In the lab, SiC (R3m) shows a volume of 10.35 Å³/atom (diffraction).
Q: What does DFT (LDA) give for rock-salt SiC?
A: The mean atomic volume is 8.1 Å³ per atom.